formula; symmetry; case; theory; remark; result; expt.
Co2RhNiP2; P-62m; -; GGA-PBE; -; atomic volume 11.7 Å³ per atom; -
SrCaHf2O6; Fm-3m; -; GGA-PBEsol; -; E_f -3.31 eV atom⁻¹; -
Cd3TeS2; Cmc21; uniaxial strain ∥ [100]: +3.6%; Stillinger-Weber (force field); -; atomic volume 28.1 Å³ per atom; -
WHfS3Se; P3m1; -; r2SCAN+rVV10; doubtful; density of states within about 0.2 eV of the Fermi energy 0.169 states/eV per atom; -
Sn2Pt2S7Se; Cm; -; HSE06@PBE; -; computed energy gap 1.57 eV; -
Hf3VCN3; Amm2; non-spin-polarized; DFT-LDA; doubtful: it includes the strain energy of another functional's geometry; relative energy vs. FM start -29.50 meV per V atom; -
RhIr3O8; Cmmm; -; DFT-LDA; -; elastic Debye temperature θD 477.4 K; -
IrMn; P4/mmm; uniaxial strain ∥ [110]: +1.5%; DFT-LDA; -; "lattice parameter a 2.619 Å; unit-cell parameter c 3.572 Å; ρ 16.75 g/cm^3; mean nearest-neighbour distance 2.560 Å; minimum distance from Mn to its nearest neighbors 2.560 Å; first-shell Mn bond distance (max.) 2.619 Å"; unstrained IrMn (P4/mmm): a = 2.726, c = 3.643 Å (diffraction)
InSc2Al3N6; Amm2; -; mBJ; -; harmonic average of the effective mass of holes over crystal directions 0.713 m_e; -
NbP; I41md; -; r²SCAN; -; "isotropic shear modulus μ (Hill approximation) 114.5 GPa; Young's modulus (Voigt–Reuss–Hill average) 287.5 GPa; C11 355.4 GPa; C12 141.1 GPa; C13 122.6 GPa; C33 290.3 GPa"; C11 = 350 GPa (tetragonal non-centrosymmetric, single crystal, 77 K, ultrasound pulse-echo), C33 = 280 GPa (tetragonal, 1.8 K, ultrasound pulse-echo with density)
Cu3Co3Ni4; P4mm; -; WC; -; net magnetic moment μ 0.66 μB/atom; -
galena (PbS); -; -; GGA-PBE; -; atomic volume 27.4 Å³ per atom; volume = 26.06 Å³/atom (250 K, diffraction)
HfSi2O6; C222; -; r²SCAN; doubtful: it includes the strain energy of another functional's geometry; E_f -3.21 eV atom⁻¹; -
NaLaHf2O6; Amm2; -; MS2; doubtful: it includes the strain energy of another functional's geometry; E_f -3.24 eV atom⁻¹; -
KRbPb2O3; R-3m; -; DFT-LDA; -; harmonic average of the effective mass of holes over crystal directions 0.255 m_e; -
Au2Nb3S6Te; P-62m; -; GGA-PBEsol; -; density of states within about 0.4 eV of the Fermi energy 0.368 states/eV per atom; -
Ba4PdO6; R-3c; +1.6% biaxial strain in the (10-10) plane; HSE06@PBE; -; computed energy gap 2.88 eV; -
YCrO4; I41/a; +2% biaxial strain in the (001) plane, other dimensions held; GGA-PBE; -; net magnetic moment μ 0.17 μB/atom; -
ordered Sn0.5Si0.5C; P-4m2; -; GGA-PBE; -; harmonic average of the effective mass of holes over crystal directions 0.365 m_e; -
Ge9Si5; R3m; -; GFN1-xTB (tight binding); -; B0 74 GPa; -
LiTaO3; P4/mbm; -; PET-MAD-S 1.6 (machine-learned potential); -; energy relative to the R3c phase 108.5 meV/atom; -
GeBi3SbS7; P3m1; -; DFT-LDA; -; atomic volume 23.2 Å³ per atom; -
CsCl-type HfRu; -; -; GGA-PBEsol; -; "C44 85.54 GPa; Poisson's ratio (Hill) 0.291; polycrystalline longitudinal sound velocity 5.024 km/s; polycrystalline transverse sound velocity 2.727 km/s; elastic Debye temperature θD 356.3 K"; -
TiMoN2; P-6m2; -; PET-OMAD-S (machine-learned potential); -; atomic volume 9.6 Å³ per atom; -
LiInO2; P63/mmc; -; DFT-LDA; -; E_f -1.91 eV atom⁻¹; -
Sb; Fm-3m; -; DFT-LDA; -; atomic volume 25.8 Å³ per atom; volume = 24.49 Å³/atom (diffraction)
HfN; P-6m2; -; optB88-vdW; doubtful: it includes the strain energy of another functional's geometry; E_f -1.58 eV atom⁻¹; HfN (Fm-3m): formation enthalpy = -368.84 kJ/mol (298 K)
Ga2AlAs3; I-4m2; -; vdW-DF-cx; -; B0 67 GPa; -
AlB3N2P2; R3m; at 3 gigapascals; PET-OMat-S (machine-learned potential); -; atomic volume 9.9 Å³ per atom; -
cubic LaAlO3; Pm-3m; +0.8% biaxial strain in the (001) plane; PW91; doubtful; harmonic average of the effective mass of holes over crystal directions 0.909 m_e; -
VFe3N; P4/mmm; -0.5% biaxial strain in the (110) plane; DFT-LDA; doubtful; atomic volume 9.8 Å³ per atom; -
Sr4P2O; I4/mmm; on the lattice of Sr4As2O; HSE06@PBE; -; computed Eg (direct) 2.178 eV; -